AcTeBr [P21/c] / r2SCAN meta-GGA / cell volume per atom 40.9 Å³ per atom
La2In2Te [P63/mmc] / r²SCAN+rVV10 / cell volume per atom 32.0 Å³ per atom
Ti2WC3 [P63/mmc] / r2SCAN meta-GGA / cell volume per atom 10.1 Å³ per atom
NbP3O10 [P1] / r2SCAN meta-GGA / cell volume per atom 15.3 Å³ per atom
Na2CaTiS4 [P2] / r2SCAN meta-GGA / cell volume per atom 20.9 Å³ per atom
Cs3CoCl6 [Fm-3m] / r²SCAN+rVV10 / cell volume per atom 31.5 Å³ per atom
YThS2 [P4/mmm] / r2SCAN meta-GGA / cell volume per atom 22.4 Å³ per atom
GaSn2Br5 [P-1] / r²SCAN+rVV10 / cell volume per atom 30.4 Å³ per atom
ZrAuAl [F-43m] / r2SCAN meta-GGA / cell volume per atom 20.8 Å³ per atom
ThRu [Pm-3m] / r2SCAN meta-GGA / cell volume per atom 22.4 Å³ per atom
SrMgH2F2 [Cmc21] / r²SCAN+rVV10 / cell volume per atom 12.9 Å³ per atom
La2N [R-3m] / DFT (PBEsol) / cell volume per atom 25.3 Å³ per atom
Na2MnTeO6 [R3] / r²SCAN+U / cell volume per atom 12.0 Å³ per atom
Cs2NaRhF6 [Fm-3m] / DFT (PBEsol) / cell volume per atom 16.4 Å³ per atom
Pt5HgSi [P4/mmm] / r2SCAN meta-GGA / cell volume per atom 16.1 Å³ per atom
Rb2K2MgP2 [R-3m] / r²SCAN+rVV10 / cell volume per atom 38.2 Å³ per atom
SrB2S4 [R-3] / r2SCAN meta-GGA / cell volume per atom 22.6 Å³ per atom [observed: volume 21.93 Å³/atom (diffraction)]
spinel Sn3N4 [Fd-3m] / r2SCAN meta-GGA / cell volume per atom 13.2 Å³ per atom
stishovite (silicon(IV) oxide) / r2SCAN meta-GGA / cell volume per atom 7.7 Å³ per atom [observed: volume 7.76 Å³/atom (diffraction)]
Ca4MgTl5 [P4/mmm] / r2SCAN meta-GGA / cell volume per atom 27.6 Å³ per atom
Ba3SrSn3Si [Imm2] / r2SCAN meta-GGA / cell volume per atom 36.7 Å³ per atom
SrIrP [P213] / r2SCAN meta-GGA / cell volume per atom 21.2 Å³ per atom
OsSb2 (osmium diantimonide) [Pnnm] / r²SCAN+rVV10 / cell volume per atom 21.4 Å³ per atom [observed: volume 21.26 Å³/atom (diffraction)]
LaSc5Zn6 [P4/mmm] / r2SCAN meta-GGA / cell volume per atom 19.6 Å³ per atom